{"compound": "Li2ZnGe", "space_group": "P6_3/mmc, #194", "method": "r2SCAN meta-GGA", "mean atomic volume [Å^3/atom]": 16.2, "observed": "Li2ZnGe (F-43m): volume 14.28 Å³/atom (diffraction)"}
{"compound": "Hg2ScBr5", "space_group": "C2/m", "method": "r2SCAN+rVV10", "mean atomic volume [Å^3/atom]": 30.0}
{"compound": "KTaCl6", "space_group": "C2/m, #12", "method": "r2SCAN+rVV10", "mean atomic volume [Å^3/atom]": 28.8}
{"compound": "Tl2Pt(CN)4", "space_group": "P-1, #2", "method": "r2SCAN meta-GGA", "mean atomic volume [Å^3/atom]": 22.4, "observed": "Tl2Pt(CN)4 (P21/c): volume 19.66 Å³/atom (diffraction)"}
{"compound": "Rb3Cu4Se8", "space_group": "P4/m", "method": "r2SCAN meta-GGA", "mean atomic volume [Å^3/atom]": 29.8}
{"compound": "BeCO3·H2O", "space_group": "Cc, #9", "method": "HSE06 hybrid DFT", "mean atomic volume [Å^3/atom]": 9.2}
{"compound": "Ba3MgTi2O8", "space_group": "P-3m1, #164", "method": "r2SCANh", "mean atomic volume [Å^3/atom]": 15.4}
{"compound": "Si2O(BO3)2", "space_group": "P-3, #147", "method": "r2SCAN meta-GGA", "mean atomic volume [Å^3/atom]": 12.6}
{"compound": "CsCdSbSe3", "space_group": "Ama2, #40", "method": "r2SCAN meta-GGA", "mean atomic volume [Å^3/atom]": 34.0}
{"compound": "CaNi2Si5", "space_group": "P4mm, #99", "method": "r2SCAN meta-GGA", "mean atomic volume [Å^3/atom]": 14.8}
{"compound": "NaSrSb", "space_group": "F-43m, #216", "method": "r2SCAN meta-GGA", "mean atomic volume [Å^3/atom]": 37.1}
{"compound": "Li2Mg5B4N8", "space_group": "C2, #5", "method": "r2SCAN meta-GGA", "mean atomic volume [Å^3/atom]": 13.5}
{"compound": "UCo2B2", "space_group": "I4/mmm", "system": "no spin", "method": "r2SCAN meta-GGA", "mean atomic volume [Å^3/atom]": 11.0}
{"compound": "Hf2TeO6", "space_group": "P2_1, #4", "method": "r2SCAN meta-GGA", "mean atomic volume [Å^3/atom]": 13.2}
{"compound": "Ca3B2N4", "space_group": "Immm, #71", "method": "r2SCANh", "mean atomic volume [Å^3/atom]": 13.6}
{"compound": "AlCl2F", "space_group": "Cmc2_1, #36", "method": "optB86b-vdW", "mean atomic volume [Å^3/atom]": 26.6}
{"compound": "Gd3TlN", "space_group": "Pm-3m, #221", "method": "r2SCAN meta-GGA", "mean atomic volume [Å^3/atom]": 23.1}
{"compound": "MgInCl3", "space_group": "P6_3/mmc, #194", "method": "HSEsol", "mean atomic volume [Å^3/atom]": 24.8}
{"compound": "CsBi", "space_group": "P2_1/c, #14", "method": "DFT (PBE)", "mean atomic volume [Å^3/atom]": 53.1}
{"compound": "KHSO4", "space_group": "Pna21", "method": "r2SCAN meta-GGA", "mean atomic volume [Å^3/atom]": 13.3, "observed": "KHSO4 (Pbca): volume 13.96 Å³/atom (294 K, diffraction)"}
{"compound": "NaScSbBr7", "space_group": "P-1, #2", "method": "r2SCAN+rVV10", "mean atomic volume [Å^3/atom]": 32.2}
{"compound": "TiCu", "space_group": "Pmma, #51", "method": "DFT (PBE)", "mean atomic volume [Å^3/atom]": 14.5, "observed": "TiCu (P4/mmm): volume 14.08 Å³/atom (diffraction)"}
{"compound": "Ca2Zn2TiN4", "space_group": "C2/m, #12", "method": "r2SCAN meta-GGA", "mean atomic volume [Å^3/atom]": 12.1}
{"compound": "CsAgCl2", "space_group": "Cccm, #66", "method": "r2SCAN meta-GGA", "mean atomic volume [Å^3/atom]": 32.4, "observed": "CsAgCl2 (Cmcm): volume 29.84 Å³/atom (diffraction)"}